Calculated properties

Formula	Space group	System	Theory	Remark	Result	expt.
trigonal C1 Ge4 Si3	P3m1, no. 156	-	DFT-PBEsol	-	theoretical electronic band gap 0.00 eV	-
hexagonal Cl1 Cr1 P1	P-6m2, no. 187	under 6 GPa	DFT (LDA)	-	electronic DOS in a window of about ±0.2 eV centered on the Fermi energy 0.891 states/eV per atom; spin polarisation in the vicinity of the Fermi level 48.45 %; highest spin magnetic moment among all atomic sites 3.349 μ_B	-
wurtzite InN	-	-	optB88-vdW	doubtful	C44 43.84 GPa; Hill-averaged Poisson ratio 0.319; estimated Vickers hardness (empirical correlation) 7.555 GPa; polycrystalline longitudinal sound velocity 5.352 km/s; isotropic aggregate V_S 2.760 km/s; elastic Debye temperature θ_D 363.0 K	Vickers hardness 11.2 GPa, Debye temperature 674 K (300 K); InN (P63mc): C44 55 GPa (film, grazing-incidence inelastic x-ray scattering)
Sc2O2Se	I4/mmm	-	DFT (LDA)	-	electron band mass 3.06 mₑ	-
Ag2CrF5	C2/c	-	DFT (r2SCAN)	-	magnetic moment per atom 0.00 μB/atom	-
tetragonal C2 Hf1 Nb1	P4/mmm, no. 123	-1.6% (100) biaxial strain	PET-MAD-S 1.6 (machine-learned potential)	-	average volume per atom 11.5 Å³ per atom	-
tetragonal Co1 Fe7 N2	P4/mmm, no. 123	-	DFT (r2SCAN)	-	magnetic moment per atom 2.07 μB/atom	-
HfTiN2	P4/mmm	-	DFT-PBEsol	-	electronic DOS in a window of about ±0.2 eV centered on the Fermi energy 0.394 states/eV per atom; ⟨v_F⟩ 7.622 10⁵ m/s; modulus of rigidity (Hill average) 179.5 GPa; E_Hill 445.2 GPa; C11 518.2 GPa; C12 213.6 GPa	-
tetragonal Mo1 O6 W1	P4mm, no. 99	ε_[100] = -0.8%, uniaxial	DFT-PBE	doubtful	length of lattice vector c 4.122 Å	-
rhombohedral Al3 Ga1 In1 N5	R3m, no. 160	-	DFT-PBE	-	cell length a 3.217 Å; length of lattice vector c 39.78 Å; mass per unit volume 4.689 g/cm³; mean nearest-neighbour (NN) spacing 1.929 Å; minimum first-shell distance around N 1.871 Å; longest N bond length in the first coordination shell 2.088 Å	-
tetragonal Na1 O3 Ta1	P4/mbm, no. 127	under 8 GPa	PET-MAD-S 1.6+D3(BJ) (machine-learned potential)	-	enthalpy relative to the Pm-3m phase -48.07 meV per atom	-
θ-Ga2Cu	P4/mmm, no. 123	-	DFT-PBEsol	-	formation energy 0.01 eV/atom	-